Calculated properties

Compound; Space group; Case; Theory; Remark; Result; measured
monoclinic GeSi4; Cm, #8; germanium-site indium (In_Ge) (site 2 of 2), 1 of 6 replaced; vdW-DF-cx; -; "theoretical widest gap near the Fermi level 0.418 eV; theoretical gap between filled and empty levels 0.000 eV"; Si0.8Ge0.2 (alloy, amorphous): optical gap 1.62 eV (film, hydrogenated (a-Si1-xGex:H), glow discharge)
AlScInN3; P3m1; neutral H interstitial, 24-atom cell; AM05; -; "theoretical widest gap near the Fermi level 1.573 eV; theoretical gap between filled and empty levels 0.000 eV"; -
CdZnSSe; Cm; neutral Se-on-Cd antisite (site 1 of 3), 36-atom cell; HSE06@PBE; -; "theoretical widest gap near the Fermi level 1.917 eV; theoretical gap between filled and empty levels 1.917 eV"; Cd0.5Zn0.5S0.5Se0.5 (wurtzite, P63mc): band gap 2.45 eV (film, 300 K, optical transmission)
rhombohedral GST124; R3m, #160; -; LDA; -; "theoretical widest gap near the Fermi level 0.271 eV; theoretical gap between filled and empty levels 0.271 eV"; -
Ag3ClBr2; P-3m1; -; GGA-PBE; -; "theoretical widest gap near the Fermi level 0.730 eV; theoretical gap between filled and empty levels 0.730 eV"; -
monoclinic copper diphosphide; P21/c, #14; copper-site zinc (Zn_Cu), 1 of 8 replaced; GGA-PBE; -; "theoretical widest gap near the Fermi level 0.834 eV; theoretical gap between filled and empty levels 0.000 eV"; undoped CuP2 (P21/c): band gap 1.55 eV (optical absorption edge at room temperature)
trigonal WMoS3Se; P3m1, #156; -; HSE06@PBE; -; "theoretical widest gap near the Fermi level 1.158 eV; theoretical gap between filled and empty levels 1.158 eV"; -
rhombohedral aluminum carbide; R-3m, #166; -; GGA-PBE; -; "theoretical widest gap near the Fermi level 1.316 eV; theoretical gap between filled and empty levels 1.316 eV"; band gap 3.0 eV (approximate value)
BiSbTe3; -; 2D sheet; r²SCAN; -; "theoretical widest gap near the Fermi level 1.053 eV; theoretical gap between filled and empty levels 1.053 eV"; -
monoclinic HfSn3O8; P2/m, #10; oxygen-site nitrogen (N_O) (site 3 of 4), x_N = 6.25%; HSE06@PBE; -; "theoretical widest gap near the Fermi level 3.014 eV; theoretical gap between filled and empty levels 3.014 eV; net spin moment of the cell 1 μB; largest spin moment on one atom 0.314 μB"; -
WMoS2Te2; P-6m2; P substituting for S, 1 in 8; r2SCAN+rVV10; -; "theoretical widest gap near the Fermi level 0.229 eV; theoretical gap between filled and empty levels 0.000 eV"; -
tetragonal tin disulfide; I41/amd, #141; tin-site titanium (Ti_Sn), 1 of 8 replaced; HSEsol; -; "theoretical widest gap near the Fermi level 1.431 eV; theoretical gap between filled and empty levels 1.431 eV"; undoped SnS2 (2H polytype, hexagonal layered, P-3m1): band gap 2.25 eV (single crystal, 300 K, FTIR optical absorption)
hexagonal WMoS4; P-6m2, #187; neutral sulfur vacancy defect (Vac_S) (next to 3 W), periodic cell with 24 atoms; HSE; -; "theoretical widest gap near the Fermi level 0.995 eV; theoretical gap between filled and empty levels 0.995 eV"; undoped WMoS4 (alloy, P63/mmc): band gap 1.4 eV (photoluminescence at ambient conditions)
trigonal CsSbP2O8; P-3, #147; neutral oxygen vacancy defect (Vac_O) (4-fold site), periodic cell with 36 atoms; PBE0@PBE; -; "theoretical widest gap near the Fermi level 4.899 eV; theoretical gap between filled and empty levels 4.899 eV"; -
In4Se3S; -; indium-site cadmium (Cd_In) (site 4 of 4) in a sheet, x_Cd = 12.5%; GGA-PBEsol; doubtful: the moment doesn't fit the electron count, so bands are partly filled on this k-mesh; "theoretical widest gap near the Fermi level 1.173 eV; theoretical gap between filled and empty levels 0.000 eV"; -
Sr2NiWO6; I4/m; -; HSEsol; doubtful; "theoretical widest gap near the Fermi level 3.545 eV; theoretical gap between filled and empty levels 3.545 eV; largest spin moment on one atom 1.721 μB"; band gap 3.17 eV (powder, diffuse reflectance), ordered moment 1.9 μB (for Ni, give or take 0.2, at 1.5 K, by neutron diffraction, on a powder)